Simulation summary

## Hf3 Te2 in #139
r2SCAN+rVV10 results
average volume per atom: 24.8 Å3/atom

## Ag1 Bi1 I4 in #10
HSE06 results
calculated direct gap E$_{g}$^dir: 1.89 eV
expt.: Ag1 Bi1 I4 (alloy, Fd-3m): smallest direct gap 1.8 eV (film, UV-vis absorption)

## Ga$_{2}$AsP (1 µm, 1e15 cm⁻³ doping)
VASP (mBJ) results
remark: an upper limit
log10 tunnel current at BV: -20 A/cm²

## LaNi4Sn2 in P42/mnm
r2SCAN results
average volume per atom: 17.2 Å3/atom